First-principles data

rhombohedral NiPt (space group R-3m, No. 166) by AM05 -> formation energy 0.0 eV atom⁻¹; vs experiment: NiPt (P4/mmm): formation enthalpy = -19 kJ/mol (298 K, calorimetry)
orthorhombic Al4TiW (space group Amm2, No. 38) by GGA-PBEsol -> volume per atom 15 Å³ per atom
hexagonal Ag3AlNa (space group P6/mmm, No. 191) by r²SCAN -> mass per unit volume 6.442 g/cm^3, average nearest-neighbor distance ⟨dNN⟩ 2.770 angstrom, unit-cell edge length a 5.634 angstrom, c-axis lattice parameter 7.006 angstrom, Ag-site bond length averaged over the 2 nearest neighbours 2.663 angstrom
tetragonal BiILaNa (space group P4/mmm, No. 123) by GGA-PBE -> elastic constant C44 10.49 GPa, ν_VRH 0.268, longitudinal sound speed in the polycrystalline material 3.083 km s⁻¹, vt (polycrystal) 1.735 km s⁻¹, Debye characteristic temperature from elastic data 173.7 K